DFT results

formula, symmetry, system, expt., method, remark, result
indium(I) iodide, No. 63, -, "density = 5.31 g/cm³ (orthorhombic, 298 K)", optB86b-vdW, -, D_calc 5.50 g/cm3; energy relative to the most stable decomposition products -91 meV per atom
La₂AlGe₂ (lanthanum aluminum germanide), No. 15, (111̄) slab, -, r2SCAN+rVV10, -, work function Φ 3.08 eV
ZnGaAlO4, Imma, -, -, r²SCAN, -, net magnetic moment μ 0.00 μB per atom
Rb2HgCl2F2, I4/mmm, -, -, "r2SCAN, averaged at 300 K, over all directions", -, average hole effective mass 2.91 m_e
Zr₂AuSb₃ (zirconium gold antimonide), No. 115, -, -, r²SCAN, -, net magnetic moment μ 0.00 μB per atom
BrSeTb, No. 59, hydrogen interstitial defect (Hᵢ), -, "r2SCAN+rVV10, against HSE06's band edges", 4f levels left out, depth ΔE of the deepest defect level from the closer of Ec and Ev 1.40 eV; donor depth below Ec 1.40 eV; defect acceptor level above the valence band edge 1.79 eV; defect formation energy of interstitial hydrogen in the +1 charge state for EF at the top of the valence band 0.14 eV
Nb₂Co₃Ga intermetallic, No. 194, -, -, r²SCAN, -, maximum atomic magnetic moment μ_max 1.90 μ_B; magnetisation μ0M 0.91 T; absolute DOS spin polarization at EF 10 %; energy advantage of parallel spin alignment over the best alternative arrangement 36 meV per magnetic atom
Ni₂Al₃ intermetallic, No. 139, "(001) slab, slab: large", -, RPBE, -, ΔE_H (RPBE) -0.42 eV
ullmannite-type BiIrSe, -, -, -, HSE06, -, calculated minimum direct energy gap 1.61 eV
Fe₆CoSi (iron cobalt silicide), No. 123, (100) slab, -, r²SCAN, -, surface energy γ 2.37 J/m2
Ca5Pd2Bi, I4/mcm, (001) surface, -, r²SCAN, -, r2SCAN molecular adsorption energy of H₂S -0.70 eV
O₆Si₂Zr, No. 15, -, -, HSE06, -, calculated band gap 6.87 eV
MgGaAlS₄ (magnesium gallium aluminum sulfide), No. 82, -, -, r²SCAN, -, D_calc 2.67 g/cm3; energy relative to the most stable decomposition products 8 meV per atom; atomisation energy per atom 4.09 eV atom⁻¹
ordered Ag₂Te₀.₅S₂.₅, No. 2, -, -, r2SCANh, -, calculated band gap 1.67 eV
Ag₂BeSiTe₄, No. 82, -, -, HSEsol, -, atomic volume 27.1 Å³ per atom
LiNiFeO₄ (lithium nickel iron oxide), No. 15, -, -, r2SCAN+U, -, calculated minimum direct energy gap 0.41 eV
Nb₅GaC₂ (niobium gallium carbide), No. 71, (012) slab, -, r²SCAN, -, surface energy γ 2.43 J/m2
YRuRh₃Ge₆ (yttrium ruthenium rhodium germanide), No. 35, no spin, -, r²SCAN, -, atomic volume 17.4 Å³ per atom
alpha-cadmium sulphate, -, -, density = 4.69 g/cm³ (293 K), r²SCAN, -, D_calc 4.71 g/cm3; energy relative to the most stable decomposition products -92 meV per atom; atomisation energy per atom 4.10 eV atom⁻¹
Al₈B₁₆Bi₇FeO₄₈, No. 5, -, -, r²SCAN, -, calculated band gap 1.92 eV
Zn₂VN₃ (zinc vanadium nitride), No. 36, -, "Zn2VN3 (alloy, P63mc): band gap = 2.15 eV (film, optical transmittance edge)", DD-RSH-CAM with spin-orbit coupling, -, calculated band gap 2.75 eV
Sr₂PdIn₆ intermetallic, No. 164, (101̄0) slab, -, r²SCAN, -, work function Φ 3.08 eV
Ba₂Ca₃Mg₂ intermetallic, No. 65, -, -, r2SCAN+rVV10, -, D_calc 2.50 g/cm3; energy relative to the most stable decomposition products 42 meV per atom; atomisation energy per atom 2.12 eV atom⁻¹; total density of states (TDOS) at EF 1.11 per eV per atom
ordered Hf₀.₅Ti₀.₅N(101̄4) surface, No. 166, -, -, r²SCAN, -, r2SCAN molecular adsorption energy of N₂ -0.53 eV
BaLa₂PdO₅ (barium lanthanum palladium oxide), No. 127, -, -, r²SCAN, -, shear modulus G 52 GPa; elastic modulus 137 GPa
ZnSO4, I-4, -, ZnSO4 (Pnma): volume = 11.48 Å³/atom (diffraction), r2SCAN+rVV10, -, atomic volume 14.2 Å³ per atom
Br₂FLa₂N, No. 72, -, -, HSE06, -, net magnetic moment μ 0.00 μB per atom
MoCoP₂ (molybdenum cobalt phosphide), No. 194, "(101̄0) slab, no spin", -, r²SCAN, -, surface energy γ 2.12 J/m2
ZnTi6N4, Cmcm, -, -, r2SCAN+rVV10, -, enthalpy of formation -1.59 eV atom⁻¹
Rh₂TaGa intermetallic, No. 225, -, -, r²SCAN, the magnetic order is undecided, net magnetic moment μ 0.14 μB per atom
NaTmMo2O8, P4/nnc, (100) surface, -, r²SCAN, -, surface energy γ 0.34 J/m2
ordered Mg₀.₅Cd₀.₅Se₀.₅S₀.₅, No. 33, -, -, HSE06, -, calculated minimum direct energy gap 2.89 eV